Formula, Symmetry, System, Theory, Remark, Result, experiment
A15 Mo3Sn, No. 223, -, HSE12, -, calculated electronic band gap 0.00 eV, -
SrCaMgPSb, Cmc21, -, rMGGAC, -, calculated electronic band gap 1.56 eV, -
WRh2Cu, No. 139, -, r2SCAN, -, frequency of the lowest Γ-point optical mode (negative values denote imaginary frequencies) 136.8 cm⁻¹, -
Mo2Pb3Sb, No. 42, -, PBEsol, -, DOS within ~0.2 eV of EF 0.626 states/eV per atom, -
BeCdGe2Bi4, I-4, on the lattice of BeCdSn2Bi4, r²SCAN+SOC, -, calculated electronic band gap 0.00 eV, -
Ni4CdSb, C2/m, -, HSE06, doubtful, cell volume per atom 13.4 Å3/atom, -
Al4N2AsSb, No. 25, -, BEEF-vdW, -, cell volume per atom 16.9 Å3/atom, -
GaAl2N3, No. 71, uniaxial [010] strain of -2.4%, GLLB-SC, -, "calculated direct gap Eg,dir 4.942 eV", "GaAl2N3 (alloy, P63mc): band gap = 4.87 eV (film, optical transmittance and reflectance)"
TaW5, Cmmm, -3.6% uniaxial strain along [001], SevenNet-l3i5 (machine-learned potential), -, E_strain 15.75 meV per atom; longitudinal stress in uniaxial tension (+) or compression (−) -8.528 GPa, -
SnZn4Se5, No. 44, -, DD-RSH-CAM, -, "calculated direct gap Eg,dir 1.880 eV", -
rock-salt HfC, Fm-3m, -, HISS+SOC, without LO-TO splitting, highest-frequency Γ mode without LO–TO splitting 412 cm⁻¹, -
ZrMo4VN6, R3, -, vdW-DF2, -, ΔHf -0.52 eV per atom, -
Cd3SnSe4, No. 121, -, PBEsol, without LO-TO splitting, highest-frequency Γ mode without LO–TO splitting 176 cm⁻¹, -
scheelite strontium tungstate, No. 88, uniaxial [110] strain of -1.5%, PBEsol, -, calculated electronic band gap 4.41 eV, -
BaGa3In, I4mm, -, r2SCAN, without LO-TO splitting, highest-frequency Γ mode without LO–TO splitting 168 cm⁻¹, -
SrPdF6, No. 225, -, HSEsol, -, bulk elastic modulus 54 GPa, -